Calculated properties

GaAl₄As₅ in R3m, uniaxially strained by -1.2% along [0001] by DFT-LDA => total energy per atom referenced to zero strain 1.349 meV per atom, uniaxial stress σ (positive in tension) -1.615 GPa
FeAl₂F₉ in P3̄m1 by PBE+U => magnetic moment per atom 0.00 μB per atom
Cu₂GaAlO₄ in P3̄m1 by GGA-PBE => atomic volume 10.8 A^3/atom
E-phase TiNiSi by CHGNet 0.3.0 (machine-learned potential) => atomic volume 13.3 A^3/atom; vs observed: volume = 13.19 Å³/atom (diffraction)
GeSb2SeTe3 in R3m, -1.6% biaxial strain in the (0001) plane by rev-vdW-DF2 (remark: doubtful) => average DOS within approximately ±0.2 eV of the Fermi level 0.250 states/eV per atom
NiAuSn₈ in C222 by vdW-DF2 => average DOS within approximately ±0.2 eV of the Fermi level 0.432 states/eV per atom
Ba₂TiNbO₆ in P4/mmm by rVV10 (remark: doubtful: it includes the strain energy of another functional's geometry) => enthalpy of formation -3.17 eV per atom
GaS, sheet by MS2 => conduction band minimum below the vacuum level 3.76 eV
21R-silicon carbide in R3m by rSCAN => hole eff. mass (directional harmonic avg.) 0.600 m0; vs observed: SiC (6H, P63mc): hole mass = 1 m_e
V₂Ru₃FeGa₂ in Pn3̄m by GGA-PBE => enthalpy of formation -0.38 eV per atom
rock-salt titanium nitride, +3.6% shear, axes [110] and [001] by GFN1-xTB (tight binding) => lowest q = 0 optical phonon frequency ν_opt (minus sign if imaginary) 287.4 cm-1
AlCu in P-6m2, +1.6% biaxial strain in the (0001) plane by DFT-LDA => atomic volume 13.2 A^3/atom; vs observed: unstrained AlCu (C2/m): volume = 14.03 Å³/atom (diffraction)